Formula & Space group & System & Theory & Calculated VBM–CBM gap [eV] & measured \\
\hline
Pb$_{2}$HfTiO$_{6}$ & P4/mmm, no. 123 & starting symmetry: Pmmm & PBEsol0 & 3.5 & - \\
KNaGeAs2 & Ima2 & -0.5% biaxial strain in the (001) plane & WC & 0.6 & - \\
RbZn$_{4}$As$_{3}$ & P4/mmm, no. 123 & -0.8% [110] uniaxial strain & HSE06 & 0.7 & unstrained RbZn4As3 (P4/mmm): band gap = 0.58 eV (polycrystal, Arrhenius fit of intrinsic resistivity above 595 K) \\
Bi$_{3}$SbTe$_{6}$ & - & 2D sheet & HSE06@PBE & 1.3 & - \\